Computed values

As measured, EuS (Fm-3m) has a Debye temperature of 262 K (cubic). AM05 predicts that rock-salt EuS (space group Fm3̄m) has a longitudinal acoustic velocity (v_L) of 4.24 km s⁻¹, a transverse sound speed c_T of 2.59 km s⁻¹ and a Debye temp. of 291 K. As measured, Na2Te (Fm-3m) has a volume of 32.42 Å³/atom (diffraction). r2SCAN+D4 gives antifluorite Na₂Te a V/N of 31.9 Å³ per atom.